Within r²SCAN, orthorhombic TiHf2NbSi8 [Pmm2, no. 25] is found to have an energy of formation of -0.5 eV/atom.

Within LDA, ZnIn2S4 [Fd-3m] (+0.8% uniaxial strain along [111]) is found to have a lattice constant a of 10.51 Å, a density of 4.847 g/cm³, a mean distance to the nearest neighbour of 2.411 Å, a shortest distance from S to its first shell of neighbours of 2.338 Å, a longest distance from S to its first shell of neighbours of 2.590 Å and a mean transverse strain of -0.213 %. Experimentally, ZnIn2S4 (spinel, Fd-3m) has a = 10.59 Å (prepared at 40 kbar and 670 K, quenched) and a density of 4.74 g/cm³ (prepared at 40 kbar and 670 K, quenched).

Hf2CrGa3 [Pbcm] was studied in PBE, where its lattice constant a equals 8.989 Å, its lattice constant b equals 8.487 Å and its lattice constant c equals 5.344 Å.

Within PBE, Al2PAs [R3m] is found to have a volume of 22 Å³/atom.

A sheet of PbBi2Se4 (+1% uniaxial strain in its plane, at right angles to a shortest lattice vector) was studied in HSE06@PBE, where its calculated band gap equals 1.3 eV.

Within r²SCAN, Nb2O5 [Pbam] is found to have a volume of 17 Å³/atom. As measured, Nb2O5 (C2/c) has a volume of 11.91 Å³/atom (diffraction).

Within PBE, tetragonal Mg2ScSbO2 [I4/mmm, no. 139] (at 4 GPa) is found to have a density of states within about 0.2 eV of the Fermi level of 0.024 states/eV per atom.

tetragonal PtCoB2 [I-4m2, no. 119] was studied in LDA, where its volume equals 9 Å³/atom.

Within PBEsol, B2 NiGa [Pm-3m, no. 221] (remark: without LO-TO splitting) is found to have a top optical phonon of 212 cm-1.

Within vdW-DF-C09, orthorhombic HfZrW2Mo2 [Imm2, no. 44] (+0.75% biaxial strain in the (001) plane) is found to have a volume of 18 Å³/atom.

cubic MgZnAl4O8 [F-43m, no. 216] (+1.2% biaxial strain in the (001) plane) was studied in HSE06@PBE, where its calculated smallest direct gap equals 6.030 eV.

Within PBEsol, TiV2NbO8 [Cmmm] (-1% biaxial strain in the (001) plane) is found to have a net moment of 0.2 μB/atom.

Within GFN1-xTB (tight binding), monoclinic Ga5AlN6 [Cm, no. 8] (+3% biaxial strain in the (001) plane, other dimensions held) is found to have an energy relative to the unstrained cell of 15.31 meV/atom and a mean in-plane stress, positive in tension of 5.942 GPa.

hexagonal Ag6MgO4 [P63mc, no. 186] was studied in PBE (remark: doubtful), where its density of states within about 0.4 eV of the Fermi level equals 0.188 states/eV per atom.

A two-dimensional structure of GeSb2Te4 (+2% biaxial strain in its plane) was studied in WC (remark: doubtful), where its ionization energy equals 4.8 eV.

monoclinic ordered Ta0.5Nb0.5N [C2/m, no. 12] was studied in PBEsol, where its volume equals 10 Å³/atom.